DFT results

Crystal; Symmetry; System; Method; Result; measured
C7H3F2P; P21/m; -; rVV10; computed minimum direct energy gap 2.657 eV; -
tungstic oxide; P4/nmm; strained +4.5% in shear between [100] and [001]; DFT-LDA; computed minimum direct energy gap 0.378 eV; unstrained WO3 (P21/c): smallest direct gap = 3.5 eV (direct optical gap, photoelectrochemical)
calcium gallium sulfide; I4/m; -; r2SCAN meta-GGA; computed minimum direct energy gap 3.581 eV; CaGa2S4 (orthorhombic, Fddd): band gap = 4.2 eV
C6H4BClF3AsO2; C2/c; -; N12-SX; computed minimum direct energy gap 3.768 eV; -
C15H10O2; P-1; pressurized to 1 GPa; DFT-LDA; computed minimum direct energy gap 1.471 eV; -
LaMoN3; Ama2; in the unit cell of YMoN3; evGW0@r²SCAN; "computed minimum direct energy gap 2.442 eV; optical transition energy (median) 6.362 eV"; -
In6AlAs7; R3m; -; GW (G0W0@r²SCAN); computed minimum direct energy gap 0.598 eV; -
HfSnS4; P-3m1; -; r2SCAN meta-GGA; computed minimum direct energy gap 2.062 eV; -
SrCu2SiS4; P-42c; pressurized to 6 GPa; HSE06 hybrid DFT; computed minimum direct energy gap 2.128 eV; SrCu2SiS4 (P31) at ambient pressure: smallest direct gap = 3.4 eV (powder, diffuse reflectance)
Mg2STe; Pmc21; -; r²SCAN50; computed minimum direct energy gap 5.402 eV; -
CH7Al3O; P-1; in the unit cell of CH7Ga3O; rVV10; computed minimum direct energy gap 2.175 eV; -
CdBe3Se2Te2; R3m; -; r2SCAN meta-GGA; computed minimum direct energy gap 2.305 eV; -
indium oxide bromide; Pmmn; -; DSH; computed minimum direct energy gap 4.509 eV; -
Cd4SnO5; I4; in the unit cell of Cd4ZnO5; r2SCAN meta-GGA; computed minimum direct energy gap 2.035 eV; -
C4N4O4Si; P21/c; -; B3LYP; computed minimum direct energy gap 7.622 eV; -
Al2TaNbO8; P-1; -; B3PW91; computed minimum direct energy gap 5.167 eV; -
Mg2NiO4; Cmmm; in the unit cell of Mg2PdO4; vdW-DF3-opt2; computed minimum direct energy gap 1.073 eV; -
wurtzite magnesium sulphide; -; from an initial WZ structure; DFT-LDA; computed minimum direct energy gap 3.207 eV; -
perovskite KZnF3; Pm-3m; -; GGA-PBEsol; computed minimum direct energy gap 5.445 eV; -
La3YAl2O9; P3m1; -; HSEsol; computed minimum direct energy gap 3.999 eV; -
Cu4ZnCdSn2S8; C2; -; SCAN+rVV10; computed minimum direct energy gap 0.378 eV; -
KCdPS4; I-4; -; evGW0@r²SCAN; computed minimum direct energy gap 5.179 eV; -
ScInAlN3; P3m1; +2.4% uniaxial deformation along [0001]; HSE06 hybrid DFT; computed minimum direct energy gap 1.865 eV; -
AgCdSbS4; I-4; in the unit cell of AgCdPS4; r²SCAN+D3(BJ); computed minimum direct energy gap 1.485 eV; -
Ca4ZnTe4S; Immm; -; HSE06 hybrid DFT; computed minimum direct energy gap 2.142 eV; -
wurtzite magnesium telluride; -; -1.5% uniaxial deformation along [11-20]; AM05; computed minimum direct energy gap 2.446 eV; unstrained MgTe (β, wurtzite, P63mc): band gap = 3.49 eV (direct)
GaAlS2; I4/mcm; -; HSE06 hybrid DFT; computed minimum direct energy gap 0.894 eV; -
PbO; P63mc; -; rev-vdW-DF2; computed minimum direct energy gap 1.939 eV; PbO (P4/nmm): smallest direct gap = 2.84 eV (300 K, optical absorption)
C11H24Cl6Ga2Te2; P-1; at 1 GPa; rev-vdW-DF2; computed minimum direct energy gap 3.830 eV; -
chalcopyrite silver aluminum disulfide; I-42d; +1% (100) biaxial strain; B1WC; computed minimum direct energy gap 3.006 eV; unstrained AgAlS2 (chalcopyrite, I-42d): band gap = 3.13 eV
Na3InCl6; R3; pressurized to 3 GPa; HSE06 hybrid DFT; computed minimum direct energy gap 5.369 eV; -
Bi2CuAgO4; P-6m2; -; GW (G0W0@PBE); computed minimum direct energy gap 1.775 eV; -